{"formula": "wurtzite magnesia", "sg": "P63mc", "xc": "DFT-PBEsol", "unit-cell parameter a [Å]": 3.301, "cell length c [Å]": 5.016, "crystal density [g/cc]": 2.828, "⟨d_NN⟩ [Å]": 1.974, "minimum interatomic distance [Å]": 1.974, "experiment": "MgO (Fm-3m): density = 3.58 g/cm³ (Irtran 5)"}
{"formula": "AgAlO2", "sg": "P63/mmc", "xc": "DFT-PBEsol", "unit-cell parameter a [Å]": 2.883, "cell length c [Å]": 12.21, "crystal density [g/cc]": 6.303, "⟨d_NN⟩ [Å]": 1.964, "minimum interatomic distance [Å]": 1.921, "experiment": "a = 2.896, c = 12.219 Å (structure determination)"}